revPBE predicts that α-MoO3 (Pnma) (remark: it relaxed far from the starting structure) has a formation energy from the elements of -1.80 eV atom⁻¹. Measurements on MoO3 (Pnma) find a formation enthalpy of -745.3 kJ/mol (298 K, Kubaschewski thermochemical tables). r2SCAN gives monoclinic Tl2Hg3Se4 (C2/c, No. 15) a volume of 29.3 Å³/atom. When Tl2Hg3Se4 (C2/c) is measured, the volume is 27.26 Å³/atom (293 K, diffraction). r2SCAN0 gives cubic calcium difluoride (CaF2) (Fm-3m, No. 225) a static relative permittivity of 6.7. When it is measured, the static permittivity is 6.8 (fluorite). DD-r2SCANH with spin-orbit coupling gives orthorhombic CsCuZrS3 (Cmcm, No. 63) (r2SCAN-optimized structure) a calculated lowest direct bandgap of 1.74 eV. As measured, CsCuZrS3 (Cmcm) has a band gap of 1.42 eV (diffuse reflectance). r2SCAN+rVV10 predicts that TmFeO3 (Pnma) has a volume of 10.8 Å³/atom. In the lab, TmFeO3 (Pnma) shows a volume of 11.10 Å³/atom (diffraction). vdW-DF3-opt2 gives Tl2O3 (Ia-3) a volume of 15.2 Å³/atom. In experiments on it, the volume is 14.61 Å³/atom (diffraction). r2SCAN+D3 gives LaV2Al20 (Fd-3m) a formation energy from the elements of -0.22 eV atom⁻¹. PBE0 gives rhombohedral LaAlO3 (R-3c) a bulk modulus B0 of 201 GPa. Experimentally, LaAlO3 (R-3c) has a bulk modulus of 190 GPa. CAM-B3LYP predicts that weissbergite (thallium antimony disulfide) (P-1, No. 2) (geometry: r2SCAN-rVV10) has a calculated E_gap of 4.38 eV. When it is measured, the band gap is 1.56 eV (300 K, indirect, reflectivity). MS2 gives khatyrkite (copper dialuminide) a bulk modulus B0 of 111 GPa. As measured, CuAl2 (I4/mcm) has a bulk modulus of 117 GPa (powder, equation of state fit). r2SCAN+D4 gives tetragonal zinc(II) bromide (ZnBr2) (I4_1/acd, No. 142) a cell parameter a of 11.386 Å and a c lattice constant of 21.786 Å. Experiment gives ZnBr2 (I41/acd) a = 11.434, c = 21.8 Å. B3LYP gives eulytite-type bismuth orthogermanate a calculated lowest direct bandgap of 5.30 eV. Experimentally, Bi4Ge3O12 (I-43d) has a band gap of 4.1 eV (eulytite, 298 K, approximate value). r2SCAN+rVV10 predicts that inverse spinel NiFe2O4 (Imma) has a calculated lowest direct bandgap of 0.91 eV. optB88-vdW predicts that A15 V3Ir has a formation energy from the elements of -0.51 eV atom⁻¹. PBE+D3 gives cubanite (CuFe2S3) (Pnma) (remark: D3 may have made this false) a volume of 17.1 Å³/atom. Measurements on CuFe2S3 (Pnma) find a volume of 18.68 Å³/atom (diffraction). r2SCAN0 gives HT-lithium cobalt dioxide an isotropic shear modulus of 116 GPa, a Young's modulus (isotropic average) of 285 GPa, a Poisson's ratio (polycrystalline average) of 0.233, a second-order elastic constant C11 of 453 GPa, a second-order elastic constant C12 of 114 GPa and a second-order elastic constant C13 of 66.1 GPa. Measurements on it find a shear modulus of 80 GPa (pulse-echo ultrasound), a Young's modulus of 198 GPa (pulse-echo ultrasound) and a Poisson's ratio of 0.24 (pulse-echo ultrasound). r2SCAN, Reuss's bound at 300 K gives thenardite-type cadmium orthosilicate a bulk modulus B0 of 116 GPa. Measurements on Cd2SiO4 (Fddd) find a bulk modulus of 119.5 GPa (by diffraction, on a single crystal). r2SCAN0 predicts that monoclinic K2FeGe3Se8 (P2_1, No. 4) has a volume of 29.9 Å³/atom. In experiments on it, the volume is 28.22 Å³/atom (153 K, diffraction). r2SCAN+D4 gives tetragonal Na3MoO4Cl (P4/nmm, No. 129) a volume of 16.2 Å³/atom. Measurements on Na3MoO4Cl (P4/nmm) find a volume of 16.66 Å³/atom (296 K, diffraction). LAK predicts that zinc-blende boron monophosphide (F-43m, No. 216) (r2SCAN-optimized structure) has a calculated E_gap of 1.77 eV. Experiment gives BP (F-43m) a band gap of 2.0 eV (zinc blende). r2SCANh predicts that InPS4 (I-4) (on the r2SCAN structure) has a calculated lowest direct bandgap of 3.58 eV. When InPS4 (I-4) is measured, the band gap is 3.44 eV. LC-ωPBE predicts that claudetite (As2O3) (P21/c) (on the r2SCAN+rVV10 structure) has a calculated lowest direct bandgap of 10.47 eV. As measured, it has a band gap of 4.0 eV (monoclinic). HSE06+D3 predicts that normal spinel zinc iron oxide has an isotropic shear modulus of 78.9 GPa, a Young's modulus (isotropic average) of 208 GPa, a Poisson's ratio (polycrystalline average) of 0.320, a second-order elastic constant C11 of 265 GPa, a second-order elastic constant C12 of 157 GPa and a second-order elastic constant C13 of 157 GPa. Experiment gives it a shear modulus of 62.5 GPa (single crystal, Hill average of ultrasonic elastic constants of Watanabe et al.), a C11 of 250.5 GPa (ultrasonic phase comparison) and a C12 of 140.8 GPa (single crystal, ultrasonic). PBEsol predicts that tetragonal Sr2ZnSn2OS6 (P-42_1m, No. 113) has a volume of 24.2 Å³/atom. LDA gives NaMgF3 (Pnma) a volume of 10.6 Å³/atom. In the lab, it shows a volume of 11.25 Å³/atom (250 K, diffraction). RPBE predicts that rhodochrosite (MnCO3) (R-3c) has a second-order elastic constant C33 of 103 GPa, a second-order elastic constant C44 of 27.6 GPa and a second-order elastic constant C66 of 44.9 GPa. When MnCO3 (R-3c) is measured, the C33 is 133 GPa (Brillouin scattering), the C44 is 44.5 GPa (Brillouin scattering) and the C66 is 66 GPa (Brillouin scattering). PET-OMAD, harmonic, on a structure that the potential relaxed and DFT didn't gives monoclinic zirconium trisulphide (ZrS3) (P2_1/m, No. 11) (remark: without LO-TO splitting) an ω_max(Γ) of 518 cm^-1. Measurements on it find a highest zone-centre phonon of 530 cm⁻¹ (ZrSe3 type, Ag mode, S-S pair stretch, Raman). revTPSS gives KF (Fm-3m) a bulk modulus B0 of 29 GPa. In experiments on it, the bulk modulus is 31.6 GPa. LDA gives tetragonal bismuth(III) oxychloride a cell parameter a of 3.851 Å and a c lattice constant of 7.169 Å. Measurements on it find a = 3.898, c = 7.395 Å (tetragonal). HSE06+D3 predicts that orthorhombic Swarts reagent (SbF3) (Ama2, No. 40) has a formation energy from the elements of -2.36 eV atom⁻¹. When it is measured, the formation enthalpy is -915.5 kJ/mol (orthorhombic, 298 K). PBEsol predicts that chromium germanium carbide MAX phase has an isotropic shear modulus of 91.3 GPa, a Young's modulus (isotropic average) of 239 GPa, a Poisson's ratio (polycrystalline average) of 0.308, a second-order elastic constant C11 of 311 GPa, a second-order elastic constant C12 of 141 GPa and a second-order elastic constant C13 of 151 GPa. In experiments on it, the shear modulus is 80 GPa (ultrasound), the Young's modulus is 245 GPa and the Poisson's ratio is 0.29 (ultrasound). HSEsol gives cubic tricopper nitride (Cu3N) (Pm-3m, No. 221) a calculated E_gap of 0.80 eV. In experiments on it, the optical gap is 1.92 eV (anti-ReO3, UV-vis absorption).